MgTiN2 (I4_1/amd, tetragonal) by r2SCAN (remark: has imaginary modes; without LO-TO splitting) => highest optical phonon frequency at Γ 605 cm⁻¹
CeCu2In (Fm-3m, cubic) by r2SCAN (remark: without LO-TO splitting) => highest optical phonon frequency at Γ 157 cm⁻¹
Sr3AlO4F (I4/mcm, tetragonal) by r2SCAN (remark: without LO-TO splitting) => highest optical phonon frequency at Γ 747 cm⁻¹
BaTiS4 (C2/c, monoclinic) by r2SCAN+rVV10 (remark: without LO-TO splitting) => highest optical phonon frequency at Γ 508 cm⁻¹
SrLa2Sc2O7 (I4/mmm, tetragonal) by r2SCAN (remark: has imaginary modes; without LO-TO splitting) => highest optical phonon frequency at Γ 705 cm⁻¹
MgHgSeS (R3m, rhombohedral) by r2SCAN+rVV10 (remark: without LO-TO splitting) => highest optical phonon frequency at Γ 318 cm⁻¹
SrMgSn (Pnma, orthorhombic) by r2SCAN (remark: without LO-TO splitting) => highest optical phonon frequency at Γ 231 cm⁻¹
Hg3ZrS2Cl6 (P2_1/c, monoclinic) by r2SCAN+rVV10 (remark: without LO-TO splitting) => highest optical phonon frequency at Γ 350 cm⁻¹
orthorhombic BaF2 by r2SCAN (remark: without LO-TO splitting) => highest optical phonon frequency at Γ 337 cm⁻¹ [expt.: BaF2 (fluorite, Fm-3m): highest zone-centre phonon 240.9 cm⁻¹ (single crystal, 300 K, Raman spectroscopy)]
KAsSe2 (Cc) by r2SCAN+rVV10 (remark: without LO-TO splitting) => highest optical phonon frequency at Γ 292 cm⁻¹
niahite (NH4MnPO4·H2O) by r2SCAN+U+rVV10 (remark: has imaginary modes; without LO-TO splitting) => highest optical phonon frequency at Γ 3565 cm⁻¹
BaCu2Se2 (Pnma, orthorhombic) by r2SCAN (remark: without LO-TO splitting) => highest optical phonon frequency at Γ 196 cm⁻¹
Bi4FeAl7O18 (P2, monoclinic) by r2SCAN+U (remark: without LO-TO splitting) => highest optical phonon frequency at Γ 929 cm⁻¹
CrTa2O6 (P2_1/c, monoclinic) by r2SCAN+U (remark: without LO-TO splitting) => highest optical phonon frequency at Γ 863 cm⁻¹
Ca6ZrO8 (Fm-3m, cubic) by r2SCAN (remark: without LO-TO splitting) => highest optical phonon frequency at Γ 607 cm⁻¹
SnAsSe3 (P63mc) by r2SCAN+rVV10 (remark: has imaginary modes; without LO-TO splitting) => highest optical phonon frequency at Γ 227 cm⁻¹
ScPdGe (P-62m, hexagonal) by r2SCAN (remark: without LO-TO splitting) => highest optical phonon frequency at Γ 261 cm⁻¹
Sr3CaIrO6 (R-3c) by r2SCAN (remark: without LO-TO splitting) => highest optical phonon frequency at Γ 614 cm⁻¹
Ga4SbAs3 (P-43m, cubic) by r2SCAN+rVV10 (remark: without LO-TO splitting) => highest optical phonon frequency at Γ 256 cm⁻¹
ferroelectric RbH2PO4 (Fdd2, orthorhombic) by r2SCAN (remark: without LO-TO splitting) => highest optical phonon frequency at Γ 2630 cm⁻¹
Sb2S3 (R-3m, rhombohedral) by r2SCAN+rVV10 (remark: without LO-TO splitting) => highest optical phonon frequency at Γ 291 cm⁻¹
SrMgTe2 (R-3m) by r2SCAN+rVV10 (remark: without LO-TO splitting) => highest optical phonon frequency at Γ 220 cm⁻¹
Mn2Si(P2O7)2 (C2/c, monoclinic) by r2SCAN+U (remark: without LO-TO splitting) => highest optical phonon frequency at Γ 1262 cm⁻¹
K6MgBr8 (Fm-3m, cubic) by r2SCAN+rVV10 (remark: without LO-TO splitting) => highest optical phonon frequency at Γ 213 cm⁻¹